Computed values

RuCo$_{2}$PtAl$_{4}$ (Cmmm), -1.5% (001) biaxial strain, out-of-plane dimension fixed
functional: DFT (PBEsol)
average DOS within approximately ±0.2 eV of the Fermi level: 0.333 states/eV per atom
strain energy E$_{s}$: 8.619 meV per atom
mean in-plane normal stress in the tension-positive convention: -7.606 GPa

K2MnS2 (Ibam), +1.6% uniaxial strain along [100]
functional: DFT-LDA
hole effective mass (harmonic mean over directions): 0.842 mₑ
highest spin moment of any atom: 4.541 Bohr magnetons
measured: unstrained K2MnS2 (orthorhombic K2MnS2 type, Ibam): ordered moment 2.279 μB (single crystal, for Mn, 4 K, single-crystal neutron diffraction)

In$_{3}$PAs$_{2}$ (Cmc2$_{1}$)
functional: r2SCAN meta-GGA
ρ$_{calc}$: 5.280 g cm⁻³
average nearest-neighbor distance: 2.587 Å
lattice parameter a: 12.79 Å
unit cell dimension b: 7.382 Å
cell length c: 7.001 Å
⟨d$_{NN}$⟩ (In site, 4-fold coordination): 2.616 Å

Hf$_{3}$Ru$_{2}$ (P6$_{3}$/m)
functional: DFT (PBE)
remark: without LO-TO splitting
highest Γ-point phonon frequency: 362 cm⁻¹

ordered Ba$_{0.5}$Ca$_{0.5}$TiO$_{3}$ (P4/mmm), P4/mmm configuration, 67% heteroatomic pairs
functional: rigid-ion Morse (force field)
total energy with respect to the Fm-3m-ordered phase: -9.881 meV per atom

alpha-quartz SiO$_{2}$
functional: HSE06@PBE
theoretical E$_{g}$ (direct): 7.970 eV
measured: SiO2 (P42/mnm): optical gap 8.75 eV (single crystal, 290 K, optical absorption threshold)

ZrSi$_{5}$C$_{3}$Ge$_{3}$ (Pm), at p = 16 GPa
functional: SCAN
average DOS within approximately ±0.4 eV of the Fermi level: 0.221 states/eV per atom

In$_{3}$SbAs$_{2}$ (P3m1)
functional: PET-OMAD-S (machine-learned potential)
formation energy: -0.1 eV atom⁻¹

InGaPAs (R3m), +2% biaxial strain in the (0001) plane, other dimensions held
functional: PET-OMat-S (machine-learned potential)
strain energy E$_{s}$: 8.811 meV per atom
mean in-plane normal stress in the tension-positive convention: 2.668 GPa

TiWO5 (Pmn21)
functional: PET-OMat-S (machine-learned potential)
Θ$_{D}$ (elastic): 464.9 K

ordered Ge$_{1.5}$Si$_{1.5}$N$_{4}$ (C2), -3% uniaxial deformation along [001]
functional: DFT (PBEsol)
strain energy E$_{s}$: 5.811 meV per atom
uniaxial normal stress (compression negative): -5.648 GPa

B2 IrAl (Pm-3m), at p = 8 GPa
functional: r2SCAN meta-GGA
V/N: 13 Å3/atom

Ti$_{2}$MnRh (P4/mmm)
functional: PET-OMat-S (machine-learned potential)
K$_{0}$: 185 GPa

Nb$_{2}$S$_{5}$ (P2/m), at p = 3 GPa
functional: r²SCAN+rVV10
V/N: 23 Å3/atom

Pt$_{5}$PdGe$_{2}$Si (Amm2)
functional: PET-OMat-S (machine-learned potential)
K$_{0}$: 178 GPa

MnCoNi (P3m1), +3% (0001) biaxial strain, out-of-plane dimension fixed
functional: DFT (PBEsol)
average nearest-neighbor distance: 2.422 Å
minimum distance from Co to its nearest neighbors: 2.394 Å
longest Co–neighbour distance in the first coordination sphere: 2.515 Å

A-La$_{2}$O$_{3}$, -1.6% equibiaxial strain in (0001)
functional: PET-OMat-S+D3(BJ) (machine-learned potential)
lowest ω$_{opt}$(Γ) (< 0 if imaginary): 100.7 cm⁻¹

Hf$_{2}$CN (P2/m)
functional: optB88-vdW
remark: doubtful: it includes the strain energy of another functional's geometry
formation energy: -1.7 eV atom⁻¹

Ga2AlP3 (I-4m2), on the lattice of Ga2AlAs3
functional: DFT (PBEsol)
average nearest-neighbor distance: 2.454 Å
⟨d$_{NN}$⟩ (P site, 4-fold coordination): 2.455 Å

ordered Ga$_{0.5}$AlIn$_{0.5}$O$_{3}$ (Cm)
functional: HSE06@PBE
theoretical band gap: 3.9 eV

Cs$_{4}$BiNbCl$_{12}$ (R-3m)
functional: DFT (PBEsol)
theoretical band gap: 0.6 eV

Hf$_{2}$RuNiSi$_{2}$ (R-3m)
functional: PET-OMat-S (machine-learned potential)
K$_{0}$: 135 GPa

ordered Ga$_{0.5}$In$_{1.5}$O$_{3}$ (R3)
functional: DFT (PBE)
CBM effective mass: 0.15 mₑ

Sc$_{2}$V (P-6m2)
functional: PW91
formation energy: 0.2 eV atom⁻¹

ZrCoBi (F-43m)
functional: DFT-LDA
V/N: 19 Å3/atom

BaCaTiNbO6 (P4mm)
functional: AM05
electronic DOS g(E$_{F}$): 0.216 states/eV per atom

YIn$_{4}$N$_{5}$ (I4/m), keeping the YSc$_{4}$N$_{5}$ lattice
functional: DFT (PBE)
CBM effective mass: 0.14 mₑ

RuRhAl$_{2}$ (P2/m), ordered variant in P2/m
functional: rSCAN
remark: doubtful: it includes the strain energy of another functional's geometry
formation energy: -1.0 eV atom⁻¹

W$_{2}$MoN$_{3}$ (P-6m2), +1% equibiaxial strain in (0001)
functional: DFT (PBEsol)
average DOS within approximately ±0.2 eV of the Fermi level: 0.534 states/eV per atom
strain energy E$_{s}$: 4.257 meV per atom
mean in-plane normal stress in the tension-positive convention: 6.656 GPa

LaZnTl (P6$_{3}$/mmc)
functional: DFT (PBE)
formation energy: -0.3 eV atom⁻¹

LaLuO$_{3}$ (P3m1)
functional: DFT (PBE)
hole effective mass (harmonic mean over directions): 1.186 mₑ

Rb$_{2}$Sn$_{2}$O$_{3}$ (R-3m), -0.5% equibiaxial strain in (0001)
functional: SevenNet-0 (machine-learned potential)
strain energy E$_{s}$: 0.295 meV per atom
mean in-plane normal stress in the tension-positive convention: -0.381 GPa